Simulation summary

Within vdW-DF2, LiGa [Fd-3m] (-2% biaxial strain in the (001) plane) is found to have a calculated bandgap energy of 0.00 eV.

Within GGA-PBE, zinc-blende carborundum is found to have a calculated bandgap energy of 1.36 eV. Experiment gives it a band gap of 2.2 eV (3C, bulk).

Within r²SCAN, GeSi3 [P3m1] (-1% biaxial strain in the (0001) plane) is found to have a calculated bandgap energy of 0.60 eV.

zinc-blende CdTe [F-43m] was studied in HSE06+D3(BJ), where its calculated bandgap energy equals 1.57 eV. When CdTe (F-43m) is measured, the band gap is 1.5 eV (bulk).

Within r²SCAN, rock-salt HfN [Fm-3m] (at 1.5 GPa) is found to have a calculated bandgap energy of 0.00 eV. Measurements on HfN (Fm-3m) at ambient pressure find a band gap of 0 eV (a metal, no gap).

Within GW (G0W0 from PBEsol), B1 barium monosulfide (+2.4% biaxial strain parallel to (001)) is found to have a calculated bandgap energy of 3.41 eV. As measured, unstrained BaS (NaCl structure, Fm-3m) has a band gap of 3.81 eV (2 K, indirect, X-Gamma).

Within GGA-PBEsol, WSiAs [P4/nmm] (on the lattice of NbSiAs) is found to have a calculated bandgap energy of 0.00 eV.

Within HSE, rhombohedral NaNCO [R3m] is found to have a calculated bandgap energy of 5.99 eV.

trigonal ordered Mg$_{0.5}$Cd$_{0.5}$Se [P3m1] was studied in revTPSS, where its calculated bandgap energy equals 1.47 eV.

tetragonal ordered Ga$_{0.5}$Al$_{0.5}$N [P4/mmm] (at 5 GPa) was studied in HSE06@PBE, where its calculated bandgap energy equals 2.51 eV.

zinc-blende aluminum monophosphide was studied in GW (G0W0 from PBE), where its calculated bandgap energy equals 2.24 eV. Experimentally, it has a band gap of 2.52 eV (zincblende, 300 K, indirect).

Within non-SCC DFTB (tight binding), diamond (carbon) (at 8 GPa) is found to have a calculated bandgap energy of 7.89 eV. Measurements on C (diamond, Fd-3m) at ambient pressure find a band gap of 5.48 eV (298 K).

Within GW (G0W0 from PBE), trigonal B$_{2}$NP [P3m1] (+2.4% [1$\bar{1}$00] uniaxial strain, lateral dimensions fixed) is found to have a calculated bandgap energy of 1.18 eV.

Within HSE06@PBE, NaH [Fm-3m] is found to have a calculated bandgap energy of 4.87 eV.

Within PBE0@PBE, BN [P-6m2] is found to have a calculated bandgap energy of 6.36 eV. In experiments on it, the optical gap is 6.04 eV (deep-UV cryogenic micro-photoluminescence of the exciton).

chalcopyrite silver indium ditelluride was studied in HSE06@PBE, where its calculated bandgap energy equals 0.88 eV. When it is measured, the band gap is 0.95 eV (300 K, thermal gap).

CsO3Br [R3m] was studied in LAK, where its calculated bandgap energy equals 4.50 eV.

tetragonal ordered Ta$_{0.5}$Nb$_{0.5}$B [P4/mmm] (using the TaNbC$_{2}$ cell parameters) was studied in BLYP, where its calculated bandgap energy equals 0.00 eV.

trigonal magnesium germanium nitride (MgGeN$_{2}$) [P3m1] was studied in HSEsol, where its calculated bandgap energy equals 1.43 eV. Experimentally, MgGeN2 (Pna21) has a band gap of 4.28 eV (film, optical transmittance).

Within LDA, cubic ordered Rb$_{0.75}$Li$_{0.25}$I [Pm$\bar{3}$m] is found to have a calculated bandgap energy of 3.11 eV.

C15 LaRh2 [Fd-3m] was studied in GGA-PBEsol, where its calculated bandgap energy equals 0.00 eV. In experiments on it, the band gap is 0 eV (a metal, no gap).

Within HSE06@PBE, tetragonal BGaP$_{2}$ [P$\bar{4}$m2] is found to have a calculated bandgap energy of 1.02 eV.

Within GGA-PBEsol, cubic Al$_{4}$Os$_{3}$Ni [Im$\bar{3}$m] is found to have a calculated bandgap energy of 0.00 eV.

Within GW (G0W0 from PBE), tetragonal Ga$_{3}$P$_{2}$Sb [I$\bar{4}$m2] is found to have a calculated bandgap energy of 1.19 eV. Measurements on Ga3P2Sb (alloy, F-43m) find a band gap of 1.7 eV (film, spectroscopic ellipsometry).